## YSc2Ga2N5 (I4/mmm)
PET-OMat-S (machine-learned potential) results
remark: without LO-TO splitting
ω_max(Γ): 670 cm-1

## Pd2As (Cmc2_1), -1.2% (001) biaxial strain
r²SCAN results
a-axis lattice constant: 3.363 angstrom
lattice parameter b: 16.67 angstrom
cell parameter along the c axis: 6.649 angstrom
ρ_calc: 10.26 g cm⁻³
⟨dNN⟩: 2.526 angstrom
minimum first-shell coordination distance d_min of As: 2.494 angstrom
measured: Pd2As (Cmc21): a = 3.245, b = 16.844, c = 6.576 Å (diffraction, on the paper's own axes); unstrained Pd2As (palladoarsenide, P2/m): density = 10.42 g/cm³ (calculated from X-ray cell)

## Ba2Ag4CuGe3 (P-4m2), +1% biaxial strain in the (001) plane
r²SCAN results
reflectivity at 589 nm: 56.26 %
optical constant n at 589 nm: 2.123
k (589 nm): 3.108
optical constant n at 193 nm: 1.216
k (193 nm): 1.734

## VMn2GaO6 (R3), +1.6% (0001) biaxial strain, out-of-plane dimension fixed
GGA-PBEsol results
density of states within about 0.2 eV of the Fermi energy: 0.373 states/eV per atom
degree of spin polarisation around EF: 99.84 %
max. atomic spin moment ms: 3.617 μ_B
strain energy Es: 6.423 meV per atom
direction-averaged in-plane stress σip (positive for tension): 7.051 GPa